Calculated properties

crystal & symmetry & system & functional & result & measured \\
\hline
Cd2SnSiP4 & I-4 & at 300 K & r²SCAN & κL along a 13 W m-1 K-1; lattice thermal conductivity along the b axis 13 W m-1 K-1; c-axis phonon thermal conductivity kph 11 W m-1 K-1 & - \\
β-NaFeO2-type cadmium germanium nitride & - & - & r²SCAN & fixed-lattice dE_VBM/dT at 300 K 0.28 meV/K; zero-point renormalization of the valence band maximum at fixed lattice parameters 128 meV; electron–phonon renormalisation of the valence band maximum at 300 K with fixed lattice parameters 179 meV & - \\
monoclinic silver palladium zirconium fluoride (AgPdZr2F11) & #12 & - & HSE & high-frequency dielectric constant 2.38; refr. index 1.54; birefringence magnitude 0.028; sub-bandgap reflectance 0.046; αel 17.5 Å³ per formula unit & - \\
tetragonal erbium silver telluride (ErAgTe2) & #113 & - & r²SCAN & powder SHG coefficient 2.65 pm/V; largest nonlinear optical coefficient d with fundamental and second harmonic polarised in the same direction 3.63 pm/V; Miller's delta 0.004 pm/V & - \\
BaAg2GeSe2S2 & C2 & - & HSE06 + SOC & intrinsic electrical conductivity in the most conductive direction divided by the relaxation time at 600 K 1.3e-05 ×10¹⁸ per Ω m s; intrinsic electrical conductivity in the most conductive direction divided by the relaxation time at 900 K 0.0016 ×10¹⁸ per Ω m s; undoped electrical conductivity normalised by relaxation time τ (second principal axis, 600 K) 1.1e-05 ×10¹⁸ per Ω m s; undoped electrical conductivity normalised by relaxation time τ (second principal axis, 900 K) 0.0014 ×10¹⁸ per Ω m s; undoped σ/τ along the least conducting axis at 600 K 7.4e-06 ×10¹⁸ per Ω m s; undoped σ/τ along the least conducting axis at 900 K 0.00095 ×10¹⁸ per Ω m s & - \\
orthorhombic barium magnesium arsenide (Ba2MgAs2) & #36 & n-type conduction & HSE06 + SOC & peak relaxation-time-normalized power factor at 300 K with S at least 100 μV K⁻¹ in absolute value 4.0 ×10¹⁰ W/(m K² s); peak relaxation-time-normalized power factor at 600 K with S at least 100 μV K⁻¹ in absolute value 12 ×10¹⁰ W/(m K² s); peak relaxation-time-normalized power factor at 900 K with S at least 100 μV K⁻¹ in absolute value 24 ×10¹⁰ W/(m K² s) & - \\
hexagonal CaPt5 intermetallic & #191 & - & r²SCAN & rms thermal displacement of Ca atoms parallel to c at 298 K 0.179 Å; root-mean-square displacement of calcium perpendicular to the c axis at 298 K 0.097 Å; rms thermal displacement of Pt atoms parallel to c at 298 K 0.064 Å; root-mean-square displacement of platinum perpendicular to the c axis at 298 K 0.083 Å & - \\
cinnabar (mercury sulfide) & #154 & - & r²SCAN & directionally averaged high-frequency permittivity 7.60; average static dielectric constant 17.4; average polar optical phonon (POP) energy 19 meV; average phonon energy ⟨ħω⟩ 19 meV & electronic permittivity 8.4 (along c, optical measurement below the gap), static permittivity 20 (cinnabar, at 1 MHz) \\